DFT results

Crystal & Space group & Case & Functional & Remark & Result & expt. \\
\hline
Y2Co3Si6 & P-3m1 & - & r2SCAN & - & theoretical energy band gap 0.00 eV & - \\
Ni2InSb & Pmma & - & r²SCAN+rVV10 & - & formation enthalpy -0.20 eV per atom & - \\
AgBe6Au11O24 & C2/m & - & r²SCAN+rVV10 & - & B_0 141 GPa & - \\
CsSc2ThAsTe3 & R3m & - & r2SCAN & - & cell volume per atom 31.0 A^3/atom & - \\
Ni5As3 & C2/c & - & r2SCAN & - & density 8.14 g cm⁻³; E_compound − E_competing phases 86 meV per atom; cohesive energy per atom 4.18 eV per atom; density of states at the Fermi level 0.46 per eV per atom & - \\
GdIn12Al3F24 & Fmmm & - & r2SCAN & the magnetic order is undecided & total magnetic moment per atom 0.17 Bohr magnetons per atom & - \\
(311) V2TcFe surface & Fm-3m & - & r2SCAN & - & electron work function 3.87 eV & - \\
CsY2Zr3N6 & P-3m1 & face: (0 1 4) & a learned potential, on slabs that it relaxed and DFT didn't & - & Wulff area fraction of the main facet family from slabs relaxed with a machine-learning potential but not with DFT 63 %; elongation of the Wulff polyhedron based on surface slabs relaxed by a machine-learned force field instead of DFT 1; sphericity of the equilibrium crystal shape from slabs relaxed with a machine-learning potential rather than DFT 0.63; area fraction of {014} facets in the Wulff shape (MLIP-relaxed slabs, no DFT relaxation) 37 % & - \\
Ca5MgSnO8 & Immm & - & HSE06 & - & theoretical minimum direct band gap 4.96 eV; density 3.79 g cm⁻³; E_compound − E_competing phases 57 meV per atom & - \\
CsSeS3 & C2 & - & HSE06 & - & theoretical energy band gap 1.94 eV & - \\
Mg4In3Al5S16 & P-1 & (100) surface & r²SCAN+rVV10 & - & γ_surf 0.64 J m⁻² & - \\
K18Cd17As18 & P-6m2 & spin polarisation off & r2SCAN & - & density 4.11 g cm⁻³; cohesive energy per atom 2.12 eV per atom; density of states at the Fermi level 0.18 per eV per atom & - \\
Sr3Pd3AlH12 & R-3m & - & r2SCAN & - & cell volume per atom 11.3 A^3/atom & - \\
K2Li2SrNiAs2S2 & Pmma & - & r2SCAN & - & density 3.36 g cm⁻³; E_compound − E_competing phases 69 meV per atom; cohesive energy per atom 3.44 eV per atom & - \\
Ag2GeTeS2 & Imm2 & phosphorus incorporated on the sulfur sublattice & the study of a defect (r²SCAN+rVV10, against HSE06's band edges) & - & defect formation energy (DFE) with E_F at the center of the band gap, under defect-favoring growth conditions 0.91 eV & - \\
orthorhombic FeB4 & - & - & r2SCAN & - & density 4.63 g cm⁻³; E_compound − E_competing phases 14 meV per atom; cohesive energy per atom 5.98 eV per atom; density of states at the Fermi level 0.29 per eV per atom & - \\
α-AlF3 & R-3c & - & r²SCAN (on a learned potential's structures, which DFT didn't relax again where its forces were small, with any size correction from that potential's own relaxations) & - & fluorine vacancy migration energy for three-dimensional diffusion 0.59 eV & - \\
(31-2) Sc2Ta3C5 surface & C2/m & - & r2SCAN & - & γ_surf 1.63 J m⁻² & - \\
stishovite (SiO2) & P42/mnm & - & r2SCAN & - & optical dielectric constant 3.26; lowest zone-center optical phonon frequency 232 1/cm; highest zone-centre vibrational frequency including the LO shift 1060 1/cm & SiO2 (phase not stated): electronic permittivity = 2.3 (square of refractive index) \\
Cu29O16 & R-3m & - & r2SCAN & the magnetic order is undecided & total magnetic moment per atom 0.04 Bohr magnetons per atom & - \\
Fe2RhAu2 & I4/mmm & - & r2SCAN & - & formation enthalpy -0.02 eV per atom & - \\
C14 ZrAl2 & P63/mmc & - & r2SCAN & - & v_F (rms) 2.79 10⁵ m/s; ω_p (E ∥ a) 1.86 eV; plasma frequency for light polarized along b 1.86 eV; ω_p (E ∥ c) 2.19 eV & - \\
PbCrO4 & I41/a & - & r²SCAN+U & - & total magnetic moment per atom 0.00 Bohr magnetons per atom & - \\
Pd4Ag3Hg & C2/m & (001) surface & RPBE & - & OH adsorption energy using the revised PBE functional of Hammer, Hansen and Nørskov 0.92 eV & - \\
(001) Ta2Nb3C4 surface & C2/m & - & r2SCAN & - & electron work function 3.63 eV & - \\
tetragonal LaVO4 & - & - & PBE0 & - & theoretical energy band gap 5.44 eV & LaVO4 (monoclinic monazite, P21/c): band gap = 3.5 eV (powder) \\
CaMg2Cl6 & P-31m & - & r2SCAN & - & formation enthalpy -2.35 eV per atom & - \\
Sr6LaPd17 & R3m & neutral Pd vacancy, Pd-rich & r2SCAN & - & ΔE_f 0.00 eV & - \\
Cs2ZrO3 & Cmme & - & r²SCAN+rVV10 & - & formation enthalpy -2.62 eV per atom & - \\
Ho2MgZrO6 & P21/c & - & HSE06 & - & density 7.45 g cm⁻³ & - \\
(130) ScRh5Al7 surface & Imm2 & - & PBEsol & - & electron work function 4.39 eV & - \\
ZrSeS & P-3m1 & - & HSE06 & - & theoretical energy band gap 0.97 eV & band gap = 1.46 eV (single crystal, n-type, approximate) \\